[r2SCAN+rVV10] Br5CuHgZn in C222: density = 5.36 g/cm³, cohesive energy = 2.39 eV/atom
[r2SCAN] Cu5Li2S5 in R-3m: bulk modulus = 65 GPa
[a fit to the RPA's screening (on r2SCAN's bands)] BeO8P2Sn in C2: inverse range of the screening = 1.46 Å⁻¹
[r2SCAN] AlB12LiMg2Y2(111) in Pmm2: surface energy = 1.93 J/m²
[DD-r2SCANH with spin-orbit coupling] AlSbO4 in Cmmm: computed band gap = 5.26 eV
[r2SCAN] SmNiO3 in R-3c (remark: 4f moments left out): magnetic moment = 0.20 μB per atom
[phonons at Γ and the response to a field (r2SCAN+rVV10)] AuInSn2Te8Zn2 in P-4, temperature: 600, bands: hse06, carriers: electrons, doping: 19: static permittivity, as AMSET was given it = 14.0, polar phonon's effective energy = 17 meV
[r2SCAN] N2ScZr in P6_3/mmc: bulk modulus = 234 GPa
[HSE06] CaN5OTa3 in Cmcm: formation energy = -1.45 eV per atom
[r2SCAN+rVV10] HgGeSe3 in C2221: shear modulus = 13 GPa, Young's modulus = 34 GPa
[r2SCAN] Lu2Br5Cl in Pnc2: volume = 32.6 Å³ per atom
[r2SCAN+rVV10] InO9V3 in C2/m: magnetic moment = 0.00 μB per atom
[r2SCAN] cubic O3SrTi: volume = 11.9 Å³ per atom; vs measured: volume = 11.91 Å³/atom (diffraction)
[r2SCAN+U] Mg3O4V in P2/c: share of the positive part of the expansion at 300 K that modes with a negative Grüneisen parameter cancel, by r2SCAN+U = 0.00 %, mean linear thermal expansion at 300 K in the full quasi-harmonic approximation by r2SCAN+U = 10.1 10⁻⁶/K, mismatch between 17 × 10⁻⁶/K and the mean linear thermal expansion at 300 K by r2SCAN+U = 7.2 10⁻⁶/K
[r2SCAN+rVV10, with independent particles] VW2B6 in R-3m: film's extinction coefficient k at 248 nm = 1.92, film's refractive index n at 248 nm = 2.67
[r2SCAN] GaIn2S3Si in P-3m1: computed Kane energy of the transition across the least direct gap = 2.33 eV
[PBEsol] Al20Fe7Ga4 in Pm-3: shear modulus = 67 GPa, Young's modulus = 171 GPa
[r2SCAN] V8O in P42/mnm: volume = 12.4 Å³ per atom
[HSE06] Be2B2PN5 in C2: formation energy = -1.09 eV per atom
[r2SCAN] LaSi2 in P6/mmm: density = 4.98 g/cm³, cohesive energy = 5.09 eV/atom, states at Fermi level = 0.693 per eV per atom; vs measured: LaSi2 (tetragonal, ThSi2 type, I41/amd): density = 5 g/cm³
[r2SCAN] ScVCoB6 in P2/m: highest vibration at Γ, without the longitudinal shift = 1017 cm⁻¹, lowest optical vibration = 115 cm⁻¹, root-mean-square frequency of the vibrations = 573 cm⁻¹
[anisotropic Eliashberg theory in r2SCAN] C15 LaRh2 in Fd-3m: superconducting temperature by anisotropic Eliashberg theory in r2SCAN, with any correction for spin-orbit coupling = 0.0 K
[HSEsol] wurtzite CdSe: computed least direct gap = 1.48 eV, computed band gap with spin-orbit coupling = 1.34 eV, density = 5.68 g/cm³, energy above competing phases = -396 meV/atom; vs measured: band gap = 1.7 eV (hexagonal), band gap = 1.7 eV (300 K), density = 5.66 g/cm³ (cadmoselite, wurtzite type, X-ray density)
[r2SCAN] Ga3HO5Sc in C2/m: lattice thermal conductivity in its best direction at 300 K by the Boltzmann equation in r2SCAN = 10.93 W/(m K)